Crystal	Space group	Theory	Result	observed
Sb6O13	Imm2	DFT-HSE06	computed direct band gap 3.66 eV	-
AuVS2	P63/mmc	DFT-r2SCAN	computed direct band gap 0.41 eV	-
Al(IO3)3	P6_3	DFT-HSE06	computed direct band gap 4.97 eV; computed E_gap with SO coupling 4.79 eV	-
vacancy-ordered double perovskite Cs2PtCl6	-	DFT-HSE06	computed direct band gap 3.42 eV	optical gap 2.16 eV (powder)
Pb2(SeO3)(SeO4)	P2_1/m	r²SCANh	computed direct band gap 4.33 eV; computed E_gap with SO coupling 4.01 eV; mass density 6.59 g/cc; energy relative to the most stable decomposition products 26 meV/atom	Pb2(SeO3)(SeO4) (orthorhombic): band gap 3.49 eV (single crystal), density 6.454 g/cm³ (single crystal, calculated from X-ray cell)
chalcopyrite CdSiAs2	-	DFT-PBE	computed direct band gap 0.40 eV	band gap 1.6 eV
Li2GeBr4	P4/mmm	DFT-HSE06	computed direct band gap 0.55 eV	-
K3InP2	Ibam	DFT-HSE06	computed direct band gap 1.65 eV	-